GGA-PBEsol gives Ru7Ir in P4/mmm a magnetic moment of 0.48 μ_B/atom.
BEEF-vdW predicts that MoCl4 in Cmmm has a magnetic moment of 0.00 μ_B/atom.
GGA-PBEsol gives Ba6Cr3O14 in P3 (in the Ba6Mo3O14 lattice) a magnetic moment of 0.09 μ_B/atom.
GGA-PBEsol gives RbCuMnTe2 in I-4m2 (-2.4% [001] uniaxial strain) a magnetic moment of 1.00 μ_B/atom.
SCAN+rVV10 predicts that BiTiF6 in R-3 has a magnetic moment of 0.12 μ_B/atom.
LDA predicts that Co2AlCu in P4mm has a magnetic moment of 0.60 μ_B/atom.
r²SCAN predicts that Mn2InTaO6 in R3 has a magnetic moment of 0.00 μ_B/atom.
PBE0 gives Rb2FeO4 in Cmcm a magnetic moment of 0.29 μ_B/atom.
SOGGA gives ScNiCr2O6 in R3 (-3.6% [11-20] uniaxial strain) a magnetic moment of 0.30 μ_B/atom.
In the lab, Co0.25Pt0.75 (Pm-3m) shows a saturation moment per atom of 0.61 μB. LDA gives CoPt3 in Pmmn a magnetic moment of 0.73 μ_B/atom.
BLYP gives TaIrNi2 in P4/mmm (in the TaCoNi2 lattice) a magnetic moment of 0.00 μ_B/atom.
HSE predicts that FeTlAl in I4mm has a magnetic moment of 0.82 μ_B/atom.